As measured, W0.5Mo0.5S2 (alloy, P63/mmc) has a band gap of 1.4 eV (photoluminescence at ambient conditions). ordered W0.5Mo0.5S2 [Pm, No. 6] was studied in HSE06@PBE, where its calculated band gap equals 1.34 eV. Within PBE+SOC, AuBrClNa [R3m, No. 160] (cell parameters taken from NaAgClBr) is found to have a calculated band gap of 0.71 eV. antiperovskite Ca3OSn [Pm-3m, No. 221] ([001] axis strained uniaxially by +0.75%) was studied in LDA, where its calculated band gap equals 0.00 eV. Within LDA, a 2D form of phosphorus triiodide (PI3) is found to have a calculated band gap of 1.95 eV. In experiments on In0.5Ga0.5N (alloy, wurtzite, P63mc), the band gap is 1.75 eV (film, 295 K, optical absorption). InGaN2 [Pmc21] (-0.5% uniaxial strain along [001]) was studied in PBE, where its calculated band gap equals 0.42 eV. GeSc2Se2Te2 [Imm2, No. 44] was studied in PBE+SOC (remark: doubtful: the gap is so narrow that the bands may be crossed or inverted), where its calculated band gap equals 0.06 eV. Br12CdCs4Pb3 [Im-3m, No. 229] was studied in HSE06@PBE, where its calculated band gap equals 2.18 eV. In experiments on ZnS (P63mc), the band gap is 3.85 eV (4H). Within HSE06, 4H-zinc sulfide [P63mc, No. 186] (P63mc starting geometry (form 2)) is found to have a calculated band gap of 3.51 eV. In the lab, unstrained MgSnN2 (alloy, Fm-3m) shows a band gap of 2.3 eV. magnesium tin nitride (MgSnN2) [R3m, No. 160] (cell parameters taken from MgGeN2) was studied in HSEsol, where its calculated band gap equals 1.25 eV. As measured, unstrained AlN (P63mc) has a band gap of 6.1 eV (direct). wurtzite AlN [P63mc] (-1% uniaxial strain along [0001]) was studied in GLLB-SC, where its calculated band gap equals 6.26 eV. Sr2BiNbO6 [P4/mmm] was studied in HSE06, where its calculated band gap equals 0.00 eV. AsSbTe5Ti2 [P3m1, No. 156] was studied in LAK, where its calculated band gap equals 0.00 eV. In the lab, Mg0.5Zn0.5O (alloy) shows a band gap of 4.5 eV (film). MgZnO2 [R-3m] (-2% uniaxial strain along [0001]) was studied in HSE06@PBE, where its calculated band gap equals 4.58 eV. Within GFN1-xTB (tight binding), a 2D form of PtS2Se2Zr (uniaxially strained in-plane by +0.75%, normal to a shortest lattice vector) is found to have a calculated band gap of 0.56 eV. Within rSCAN, Rb3TiF7 [P4/mbm] (-1.5% uniaxial strain along [100]) is found to have a calculated band gap of 3.70 eV. Within r2SCAN+D3(BJ), Ga3AlN3P [P3m1] (+1.5% biaxial strain in the (0001) plane, other dimensions held) is found to have a calculated band gap of 0.00 eV. Measurements on unstrained RuSi (P213) find a band gap of 0.31 eV (activated resistivity). FeSi-type ruthenium monosilicide ((001)-plane biaxial strain: +1.5%) was studied in PBE0 (remark: doubtful: the step to a band edge, which was taken from another method's bands, may not hold here), where its calculated band gap equals 1.34 eV. Within HSE06+D3(BJ), CaHgMg2O4 [R3m, No. 160] is found to have a calculated band gap of 2.39 eV. Experiment gives Cd2Se3Zn (alloy, P63mc) a band gap of 1.99 eV (295 K, photoluminescence). Cd2Se3Zn [I-4m2, No. 119] was studied in HSE06@PBE, where its calculated band gap equals 1.43 eV. Ge2N2O [Cmc21] (+2% uniaxial strain along [010]) was studied in PBE, where its calculated band gap equals 2.68 eV. Within PBEsol, AlCOSc [R3m, No. 160] (P = 20 GPa) is found to have a calculated band gap of 0.00 eV. When LaGaO3 (Pnma) at ambient pressure is measured, the band gap is 4.4 eV. Within HSE06@PBE, LaGaO3 [Pm-3m] (at 6 GPa) is found to have a calculated band gap of 5.11 eV. In experiments on GaS (3-layer polytype, R-3m), the band gap is 2.55 eV (film, room-temperature photoluminescence). gallium(II) sulfide (GaS) [R-3m, No. 166] was studied in r2SCAN+D4, where its calculated band gap equals 2.06 eV. Within PBE, C2SiW [P3m1, No. 156] (12% unlike-species pairs, P3m1 ordering) is found to have a calculated band gap of 0.00 eV.